Simulation summary

PBEsol gives Ge7C (P-43m, no. 215) ((001) in-plane biaxial strain of +3%, no out-of-plane cell relaxation) a density of states within about 0.2 eV of the Fermi energy of 0.121 states/eV per atom and an avg. in-plane stress (+ = tension) of 4.913 GPa.
Experiment gives unstrained Ni (Fm-3m) an ordered moment of 0.6 μB (for Ni, reduced to saturation at 0 K). PBEsol gives Ni (Fm-3m, no. 225) (uniaxial strain ∥ [110]: -2.25%) a density of states within about 0.2 eV of the Fermi energy of 1.607 states/eV per atom, a ⟨v_F⟩ of 2.936 10⁵ m/s, a spin polarisation near the Fermi level of -79.08 %, a max. atomic spin moment m_s of 0.687 μ_B, an E(ε) − E(0) of 5.589 meV per atom and a tension-positive uniaxial stress of -7.734 GPa.
PBE gives ZrAl3-type Pd3In (remark: doubtful) a density of states within about 0.2 eV of the Fermi energy of 0.344 states/eV per atom.
PBEsol predicts that Cs2AuF4 (I4/mmm, no. 139) has a density of states within about 0.2 eV of the Fermi energy of 0.361 states/eV per atom.
PBE gives Pt2GaAl2 (P3m1) (on the lattice of Ni2GaAl2) a density of states within about 0.2 eV of the Fermi energy of 0.155 states/eV per atom.
WC gives AuCu3In2 (P-6m2) a density of states within about 0.2 eV of the Fermi energy of 0.211 states/eV per atom.
rev-vdW-DF2 gives ScBN2 (P-6m2, no. 187) a density of states within about 0.2 eV of the Fermi energy of 0.457 states/eV per atom and a ⟨v_F⟩ of 1.774 10⁵ m/s.
RPBE predicts that AgSn4 (P-6m2, no. 187) (remark: doubtful) has a density of states within about 0.2 eV of the Fermi energy of 0.401 states/eV per atom.
PBE predicts that Al4AsSb3 (Cmmm, no. 65) (at 6 GPa) has a density of states within about 0.2 eV of the Fermi energy of 0.435 states/eV per atom.
WC predicts that Si5C3Ge2 (R3m, no. 160) (at 2.5 GPa) has a density of states within about 0.2 eV of the Fermi energy of 0.206 states/eV per atom.
PBE+D3(BJ) gives TiReS2Se2 (R3m, no. 160) (fixed WReS2Se2 cell) a density of states within about 0.2 eV of the Fermi energy of 0.809 states/eV per atom.
PBE+D3(BJ) gives Si4CGe3 (Amm2) (-1.6% uniaxial strain along [010]) (remark: doubtful) a density of states within about 0.2 eV of the Fermi energy of 0.108 states/eV per atom.
PBEsol gives Hf2Ti2C3N (R3m, no. 160) a density of states within about 0.2 eV of the Fermi energy of 0.180 states/eV per atom.
revTPSS predicts that ε-TaN (P-62m, no. 189) ((0001) in-plane biaxial strain of -3%, no out-of-plane cell relaxation) has a density of states within about 0.2 eV of the Fermi energy of 0.087 states/eV per atom, an E(ε) − E(0) of 52.56 meV per atom and an avg. in-plane stress (+ = tension) of -26.15 GPa.
revPBE gives BaSrIrO4 (I4mm) (+4.5% shear strain between [100] and [001]) a density of states within about 0.2 eV of the Fermi energy of 0.532 states/eV per atom.
PBEsol predicts that Nb6AlSb (Pm-3, no. 200) (fixed Nb6AlAs cell) has a density of states within about 0.2 eV of the Fermi energy of 1.273 states/eV per atom.
PBEsol gives Ca2AlSb (Amm2, no. 38) a density of states within about 0.2 eV of the Fermi energy of 0.704 states/eV per atom and a ⟨v_F⟩ of 3.262 10⁵ m/s.
PBEsol gives La2Au4AgAl (R-3m) a density of states within about 0.2 eV of the Fermi energy of 0.507 states/eV per atom.
PBE gives fluorite-type AuIn2 a density of states within about 0.2 eV of the Fermi energy of 0.349 states/eV per atom, a ⟨v_F⟩ of 11.84 10⁵ m/s, a VRH shear modulus G of 17.87 GPa, a Young's modulus E in the Hill approximation of 48.59 GPa, a C11 of 79.06 GPa and a C12 of 47.01 GPa.
PBE predicts that LiMnS2 (R-3m, no. 166) (biaxial ε_∥ = -1.5%, (10-10) plane) (remark: not the ground state) has a density of states within about 0.2 eV of the Fermi energy of 0.462 states/eV per atom, a ⟨v_F⟩ of 3.331 10⁵ m/s, a spin polarisation near the Fermi level of 76.69 %, a max. atomic spin moment m_s of 3.638 μ_B, an E(ε) − E(0) of 2.859 meV per atom and an avg. in-plane stress (+ = tension) of -1.578 GPa.
LAK predicts that In4O4TeSe (Cmmm) (on the lattice of Bi4O4TeSe) has a density of states within about 0.2 eV of the Fermi energy of 0.234 states/eV per atom.
PBEsol predicts that HfGeSi (C2/c) has a density of states within about 0.2 eV of the Fermi energy of 0.308 states/eV per atom.
PBE gives WNbSi4 (Cmmm, no. 65) a density of states within about 0.2 eV of the Fermi energy of 0.261 states/eV per atom.
PW91 predicts that LuCo3B2 (P6/mmm, no. 191) has a density of states within about 0.2 eV of the Fermi energy of 0.512 states/eV per atom.
r2SCAN gives CoNi3GeSi3 (Pm, no. 6) ((001) in-plane biaxial strain of +2%, no out-of-plane cell relaxation) (remark: doubtful: the average over energy may be far from the value at the Fermi level itself, and can even change the other way) a density of states within about 0.2 eV of the Fermi energy of 0.278 states/eV per atom.
PBE gives TiMoGeSi3 (C2, no. 5) (biaxial ε_∥ = -2.25%, (001) plane) a density of states within about 0.2 eV of the Fermi energy of 0.397 states/eV per atom.
MS2 predicts that a sheet of NbWS4 (biaxially strained in plane by +2.4%) has a density of states within about 0.2 eV of the Fermi energy of 0.388 states/eV per atom.
r2SCAN gives LaAg2 (Imma) a density of states within about 0.2 eV of the Fermi energy of 0.789 states/eV per atom.
PBE gives WMoGe2Si2 (C2/m, no. 12) (biaxial ε_∥ = +1.5%, (010) plane) a density of states within about 0.2 eV of the Fermi energy of 0.176 states/eV per atom.
PBEsol predicts that Ru2B3 (P63/mmc, no. 194) (biaxial ε_∥ = +0.5%, (0001) plane) has a density of states within about 0.2 eV of the Fermi energy of 0.204 states/eV per atom, an E(ε) − E(0) of 0.942 meV per atom and an avg. in-plane stress (+ = tension) of 3.101 GPa.
r2SCAN predicts that MoRu (P-6m2, no. 187) has a density of states within about 0.2 eV of the Fermi energy of 0.824 states/eV per atom and a ⟨v_F⟩ of 5.328 10⁵ m/s.
PBEsol gives RuCo (Pm-3m, no. 221) (remark: doubtful) a density of states within about 0.2 eV of the Fermi energy of 1.709 states/eV per atom.